HSE06 run on ZnInPS in #160, (112̄0) slab, 8.0 Å film finished: ionization energy = 6.15 eV
PBEsol run on Ba₂InPbP, film, in (010) orientation,, about 10 Å thick (on the ordered crystal's own axes), with Al for the outermost In finished: ionization energy = 3.16 eV
HISS run on palladium sulfide (PdS) in #131, (101) slab, 9.1 Å film finished: ionization energy = 6.49 eV
HISS run on LiBeN in P21/c, (001) surface, 11.8 Å film finished: ionization energy = 6.05 eV
optB88-vdW run on BaAgI₃ in #12, (001) slab, 15.2 Å film finished: ionization energy = 5.50 eV
HSE06 run on calcium metatantalate (CaTa₂O₆) in #12, (010) slab, 5.7 Å film finished: ionization energy = 7.38 eV
HSE12 run on TiPtSe4 in C2/m, sheet, 3 layers (remark: doubtful: this k-mesh is coarse for a metal) finished: ionization energy = 5.89 eV
r2SCAN run on ordered PbSe₀.₅Te₀.₅ in #31, (110) slab, 12.6 Å film finished: ionization energy = 4.74 eV
HSEsol+SOC run on OsRuP₄ in #10, (110) slab, 5.0 Å film finished: ionization energy = 5.07 eV
HSE06 run on orthorhombic calcium stannate, (100) slab, 8.5 Å film finished: ionization energy = 7.28 eV; vs experiment: CaSnO3 (Pnma): ionisation energy = 8.207 eV (film, 17 nm, in situ UPS)
HSEsol run on La₂SnI₂ in #164, 2D form, 1 layer finished: ionization energy = 4.74 eV
PBEsol run on MgZn₂S₂Te in #44, (010) slab, 10.2 Å film finished: ionization energy = 5.02 eV
LDA run on CsH₂I in #59, (010) slab, 11.1 Å film finished: ionization energy = 5.25 eV
mBEEF run on Cs3Rb2I5 in C2/m, (100) surface, 7.6 Å film finished: ionization energy = 5.12 eV
PBEsol+SOC run on hexagonal gadolinium oxide in #164, (112̄0) slab, 5.6 Å film finished: ionization energy = 3.51 eV
HSE06 run on Ag2HgGeTe4 in I-42m, (100) surface, 9.5 Å film finished: ionization energy = 5.67 eV